{"formula": "ordered Mg0.5Zn0.5S", "sg": "No. 122", "xc": "MACE-MPA-0 (machine-learned potential)", "volume [Å³ per atom]": 21.7}
{"formula": "Mg2Si", "sg": "Fm-3m", "case": "at 1.5 GPa", "xc": "revTPSS", "volume [Å³ per atom]": 20.7, "experiment": "Mg2Si (Fm-3m) at ambient pressure: volume 21.34 Å³/atom (diffraction)"}
{"formula": "PF3", "sg": "No. 40", "case": "under 1.5 GPa", "xc": "DFT (LDA)", "remark": "without LO-TO splitting", "highest zone-center phonon [cm⁻¹]": 831}
{"formula": "Ca3S2BrCl", "sg": "No. 8", "xc": "DFT (LDA)", "remark": "doubtful: it includes the strain energy of another functional's geometry", "formation energy [eV per atom]": -2.35}
{"formula": "cubic NiO", "xc": "PBEsol+SOC", "remark": "not the ground state", "magnetic moment [μB per atom]": 0.73}
{"formula": "Ba4Sr2ZrO8", "sg": "No. 139", "xc": "r2SCAN+D3(BJ)", "highest zone-centre vibration of the computed cell [cm⁻¹]": 558.2, "energy of mixing from Sr6ZrO8 and Ba6ZrO8 in the Fm-3m structure [meV/atom]": 33.41}
{"formula": "FeSi", "sg": "No. 221", "xc": "rev-vdW-DF2", "density of states within about 0.2 eV of the Fermi level [states/eV per atom]": 0.374, "mean Fermi velocity [10⁵ m/s]": 1.699}
{"formula": "Ba3Lu2S6", "sg": "No. 139", "xc": "DFT-r2SCAN", "lattice constant a [Å]": 5.076, "lattice constant c [Å]": 25.06, "density [g/cm³]": 4.908, "mean distance to the nearest neighbour [Å]": 2.698}
{"formula": "Sc4HfCd", "sg": "P4/mmm", "xc": "DFT-HSE06", "density of states within about 0.2 eV of the Fermi level [states/eV per atom]": 1.008}
{"formula": "TaMo", "sg": "No. 227", "xc": "PBEsol+SOC", "formation energy [eV per atom]": -0.10}
{"formula": "Zr4WCr", "sg": "No. 123", "xc": "DFT-PBEsol", "magnetic moment [μB per atom]": 0.19}
{"formula": "L12 VRh3", "case": "-2.4% [001] uniaxial strain", "xc": "DFT-HSE06", "remark": "without LO-TO splitting", "highest zone-center phonon [cm⁻¹]": 261}
{"formula": "SrTiO3", "sg": "P21/m", "case": "-3% uniaxial strain along [001]", "xc": "DFT-r2SCAN", "static dielectric constant": 10.6, "experiment": "unstrained SrTiO3 (cubic, Pm-3m): static permittivity 310"}
{"formula": "Cs2SnCl4Br2", "sg": "No. 139", "xc": "PET-OMAD-S (machine-learned potential)", "volume [Å³ per atom]": 32.3}
{"formula": "ReOs", "sg": "No. 51", "xc": "DFT-r2SCAN", "bulk modulus [GPa]": 420}
{"formula": "Li2Be2PAs", "sg": "No. 187", "xc": "mTASK", "hole mass (harmonic mean over directions) [m_e]": 0.359}
{"formula": "SrCuSeF", "sg": "No. 129", "xc": "DFT-PBEsol", "remark": "doubtful: two programs disagree under PBEsol; without LO-TO splitting", "highest zone-center phonon [cm⁻¹]": 302}
{"formula": "Fe3In", "sg": "No. 221", "xc": "DFT-PBEsol", "lowest optical phonon at the zone centre (negative if imaginary) [cm⁻¹]": 137.7}
{"formula": "HgZn4S4Se", "sg": "Imm2", "xc": "DFT-r2SCAN", "remark": "without LO-TO splitting", "highest zone-center phonon [cm⁻¹]": 319}
{"formula": "AuInSe2", "sg": "No. 5", "xc": "DFT-HSE06", "theoretical band gap [eV]": 1.66}
{"formula": "MgCd2F6", "sg": "No. 162", "xc": "PET-MAD-S 1.6+D3(BJ) (machine-learned potential)", "remark": "without LO-TO splitting", "highest zone-center phonon [cm⁻¹]": 473}
{"formula": "Ca2Bi2O7", "sg": "C2/m", "xc": "r2SCAN+D3(BJ)", "formation energy [eV per atom]": -1.76}
{"formula": "Sr2Sc3InO8", "sg": "No. 8", "case": "biaxial ε∥ = +0.75%, (100) plane", "xc": "DFT-HSE06", "remark": "without LO-TO splitting", "highest zone-center phonon [cm⁻¹]": 654}
{"formula": "VMo5Al2", "sg": "No. 115", "xc": "DFT-PBEsol", "lowest optical phonon at the zone centre (negative if imaginary) [cm⁻¹]": 161.0, "resistivity from phonons at 300 K (in the basal plane) [μΩ cm]": 26.13, "resistivity from phonons at 300 K (along c) [μΩ cm]": 27.07, "electron-phonon coupling constant λ": 0.258, "electrons' mean free path at 300 K [nm]": 8.707}